| Formula | Symmetry | Functional | Remark | Result | measured |
|---|---|---|---|---|---|
| Li (110)/litharge-type PbO (001) interface | - | r2SCAN+rVV10 | - | interlayer distance at the interface 2.99 Å | - |
| Ga$_{0.625}$Al$_{0.375}$N/Ga$_{0.5}$Al$_{0.5}$N heterojunction, (0001) orientation, at the in-plane lattice constant of GaN | - | HSE06 + spin-orbit coupling | - | electron barrier from the first layer into the second layer 0.164 eV; computed E$_{g}$(first layer) 3.881 eV; computed E$_{g}$(second layer) 4.121 eV | - |
| I-42d AgInSe2(101) on Fm-3m SrO(100) | - | r2SCAN+rVV10 | - | work of separation per unit area 0.48 J/m2; shortest nearest-neighbour distance across the interface 2.24 Å; interfacial dipole shift 1.74 eV | - |
| LaAlO$_{3}$ (lanthanum aluminate) | R-3c, #167 | r2SCAN | a coarse k-mesh leaves it low | high-frequency dielectric constant 4.4 | electronic permittivity 4.51 (perovskite, single crystal, FTIR reflectivity with factorized TO-LO fit) |
| Ti3Pt5 on O-terminated diamond(110) | - | r2SCAN | - | interfacial energy σ -0.14 J/m2 | - |
| H-terminated diamond (001)–ZrSi interface | - | r2SCAN | - | interfacial energy σ 2.12 J/m2 | - |
| TiSi on Si(001), with segregated F | - | r2SCAN with HSE06 band edges | this method failed its lab check | electron injection barrier 0.50 eV; hole injection barrier 0.62 eV | - |
| P-3m1 Ge2As2Te5(0001) on I41/amd CaCrO4(100) | - | r2SCAN+rVV10 | - | work of separation per unit area 0.31 J/m2; shortest nearest-neighbour distance across the interface 3.04 Å; interfacial dipole shift -0.44 eV | - |